MgZnTe2 (space group R3m), (11-20) surface, 4.4 Å film / HSEsol / electron affinity χ: 2.8 eV
rhombohedral ordered CdS0.8Se0.2 (space group R3m, No. 160), neutral S vacancy (site 1 of 4), 30-atom cell, from the pure elements / DFT-PBE / energy of formation: 2.7 eV
monoclinic ordered Ge0.5Si2.5N4 (space group Pm, No. 6), substitutional C on the N site (site 1 of 8), 6.25% C / DFT-PBE / net magnetic moment of the simulation cell (spin only): 1 μ_B / maximum local spin moment: 0.233 μ_B
tetragonal hafnium vanadium oxide (HfVO4) (space group I-4m2, No. 119) / DFT-PBEsol / V/N: 12 Å³ per atom
tetragonal yttrium scandium nitride (YScN2) (space group P4/mmm, No. 123) / DFT-PBEsol / ΔEf: -1.9 eV per atom
Li2TaNbO6 (space group R3), W substituting for Ta, 1 in 4 / DFT-PBE (remark: doubtful) / net magnetic moment of the simulation cell (spin only): 0.333 μ_B / maximum local spin moment: 0.149 μ_B
rhombohedral MoS2, isolated sheet, 2 layers / rSCAN (remark: doubtful) / ionisation energy: 5.6 eV; vs expt.: MoS2 (2H monolayer, P63/mmc): ionisation energy 6.02 eV (monolayer, UPS)
monoclinic yttrium niobium oxide (YNbO4) (space group P2_1, No. 4), (100) surface, 5.1 Å film / DFT-PBE / ionisation energy: 6.5 eV